First-principles data

At the PET-OMAD-S (machine-learned potential) level, a sheet of TlGaTe2 shows a wavenumber of the lowest-lying optical phonon at the Brillouin zone centre (negative if imaginary) of 31.06 cm^-1.
At the r2SCAN meta-GGA level, WNbSi2 (space group Pmc21) shows a volume of 14.7 Å^3/atom.
According to SCAN, rock-salt SnSb (space group Fm3̄m, cubic) (+1% uniaxial strain along [001]) has a volume of 28.9 Å^3/atom. As measured, unstrained SnSb (Fm-3m) has a volume of 28.79 Å³/atom (diffraction).
At the vdW-DF-C09 level, PbSiCSn (space group P3m1) shows a density of states within about 0.4 eV of the Fermi energy of 0.358 states/eV per atom.
At the DFT (PBE) level, Ba₂BiNbO₆ (space group P4/mmm, tetragonal) (at 4 GPa) shows a density of states within about 0.2 eV of the Fermi energy of 0.132 states/eV per atom.
According to DFT (PBEsol), LiAgCl₂ (space group P4/mmm, tetragonal) (remark: doubtful) has a directionally averaged hole effective mass (harmonic mean) of 0.967 m_0.
According to r2SCAN meta-GGA, Li₂Ga (space group P6₃/mmc, hexagonal) has a volume of 16.1 Å^3/atom. As measured, Li2Ga (Cmcm) has a volume of 15.83 Å³/atom (diffraction).
According to PET-OMat-S (machine-learned potential), ZrTa₄C₅ (space group C2/m, monoclinic) (+1.2% biaxial strain in the (001) plane) has a ΔE vs. the undeformed cell of 6.132 meV atom⁻¹ and an average of the two in-plane principal stresses (tension taken as positive) of 7.013 GPa.
At the PBE+D3(BJ) level, Ga₂AlAs₃ (space group Imm2, orthorhombic) (-0.8% biaxial strain in the (001) plane) shows a volume of 22.9 Å^3/atom.
At the DFT (PBEsol) level, Li₇HfO₆ (space group R3, rhombohedral) shows a density of states within about 0.4 eV of the Fermi energy of 0.393 states/eV per atom.
At the PBE+D3(BJ) level, SnPtS₄ (space group P3̄m1, trigonal) shows an E_form of -0.49 eV/atom.
At the DFT (PBEsol) level, B₂NP (space group P3m1, trigonal) shows a ρ of 3.182 g/cm^3, an average nearest-neighbor distance of 1.689 Å, a lattice parameter a of 2.876 Å, a unit-cell edge length c of 4.853 Å and a mean first-shell distance ⟨R⟩ for the B site of 1.695 Å.